According to r2SCAN, rocksalt zirconium nitride has a mean atomic volume of 12.0 Å3/atom. As measured, it has a volume of 11.99 Å³/atom (diffraction).
According to PBE+D3(BJ), IrTe2 (space group P-3m1) (+3% biaxial strain in the (0001) plane) has a mean atomic volume of 24.4 Å3/atom. As measured, unstrained IrTe2 (C2) has a volume of 23.77 Å³/atom (100 K, diffraction).